DFT results

tetragonal LiO in P4_2/mnm, (001) in-plane biaxial strain of -2% / PBEsol+D3(BJ) (remark: doubtful: it relaxed to a cell whose proportions differ from the given one's by over 8%) / average volume per atom 9 Å³ per atom [experiment: unstrained LiO (P63/mmc): volume = 8.37 Å³/atom (diffraction)]
orthorhombic VIr, ε = -1.5% along [100], all other strain components zero / revTPSS / theoretical VBM–CBM gap 0.0 eV